Calculations on SnSi2Ge3 in P21 with HSE06 yield a theoretical max. energy gap near EF of 0.978 eV and a theoretical energy gap between occupied and unoccupied states of 0.978 eV. Calculations on Cd3Hg3Zn2Se8 in Cmm2 with HISS+SOC yield a theoretical max. energy gap near EF of 1.180 eV and a theoretical energy gap between occupied and unoccupied states of 1.180 eV. With HSE06, we obtain for GaAl2BN4 in I-4 a theoretical max. energy gap near EF of 4.322 eV and a theoretical energy gap between occupied and unoccupied states of 4.322 eV. With r2SCAN, we obtain for Ga replacing Fe in LiFeMoO4Cl in P21/m (site fraction 1/4) a theoretical max. energy gap near EF of 1.077 eV and a theoretical energy gap between occupied and unoccupied states of 0.000 eV. With HSE06, we obtain for S substituting for Cl in K3YCl6 in R-3 (1 in 24) a theoretical max. energy gap near EF of 3.265 eV, a theoretical energy gap between occupied and unoccupied states of 2.045 eV, a total spin magnetic moment of the cell of 1 μ_B and a maximum spin magnetic moment on a single atom of 0.740 μ_B. With r2SCAN+rVV10, we obtain for a neutral Se-site vacancy (site 2 of 4) in ordered Cd0.875Hg0.125S0.5Se0.5 in P1 (32-atom supercell) a theoretical max. energy gap near EF of 1.363 eV and a theoretical energy gap between occupied and unoccupied states of 1.363 eV. Calculations on a neutral O-site vacancy (site 5 of 6) in Rb3VCO8 in Cm (26-atom supercell) with HSE06 yield a theoretical max. energy gap near EF of 4.248 eV and a theoretical energy gap between occupied and unoccupied states of 4.248 eV. With PBEsol, we obtain for a neutral O vacancy (site 1 of 8) in HfSn2GeO8 in Cm (36-atom cell) a theoretical max. energy gap near EF of 1.819 eV and a theoretical energy gap between occupied and unoccupied states of 1.819 eV. With HSE06, we obtain for a neutral native Ba interstitial in Ba3In2O5Se in P4/mmm (33-atom supercell) a theoretical max. energy gap near EF of 1.543 eV and a theoretical energy gap between occupied and unoccupied states of 0.774 eV. Calculations on a neutral P-site vacancy (next to 2 Al and 2 In) in In2GaAl3P6 in C2 (36-atom supercell) with SOGGA (remark: doubtful: the moment doesn't fit the electron count, so bands are partly filled on this k-mesh) yield a theoretical max. energy gap near EF of 0.590 eV and a theoretical energy gap between occupied and unoccupied states of 0.000 eV. Calculations on B-Ta2O5 in C2/c with PBE0 yield a theoretical max. energy gap near EF of 5.511 eV and a theoretical energy gap between occupied and unoccupied states of 5.511 eV. When Ta2O5 (Amm2) is measured, the band gap is 4.0 eV (powder, diffuse reflectance). With PBEsol, we obtain for a neutral Cd-site vacancy (site 4 of 4) in Cd4Hg2S5Se in P3m1 (36-atom supercell) a theoretical max. energy gap near EF of 0.377 eV and a theoretical energy gap between occupied and unoccupied states of 0.000 eV.